Computed values

hexagonal InGaO3 [No. 194], [0001]–[11-20] shear strain: +2.25% by HSE06 hybrid DFT => calculated minimum direct energy gap 3.507 eV; vs experimental value: unstrained InGaO3 (β-Ga2O3 type, C2/m): band gap 3.3 eV (approximate)
tetragonal Rb2Cd2F4BrCl [No. 107] by Hartree-Fock => calculated minimum direct energy gap 11.94 eV
monoclinic In2SnCl2Br2 [No. 12] by SCAN+rVV10 => calculated minimum direct energy gap 1.948 eV
tetragonal CsKRb2Li4Te4 [No. 107], -1.5% isotropic strain within the (001) plane by HSE06 hybrid DFT => calculated minimum direct energy gap 3.122 eV
InGa3P4 [P3m1], -3.6% biaxial strain in the (10-10) plane, other dimensions held by r²SCAN0 => calculated minimum direct energy gap 2.413 eV, strain energy Es 40.84 meV/atom, avg. in-plane stress (+ = tension) -9.185 GPa
rhombohedral Cs2Na2HgSb2 [No. 166] by DD-PBE0 => calculated minimum direct energy gap 1.650 eV
monoclinic wolframite ScNbO4, +2% isotropic strain within the (001) plane by r²SCAN0 => calculated minimum direct energy gap 6.246 eV; vs experimental value: ScNbO4 (P2/c): optical gap 4.8 eV (from a fit with excitons, not a Tauc plot, at room temperature, by diffuse reflectance, on a powder)
monoclinic PbSi4O9 [No. 5] by vdW-DF2 => calculated minimum direct energy gap 3.063 eV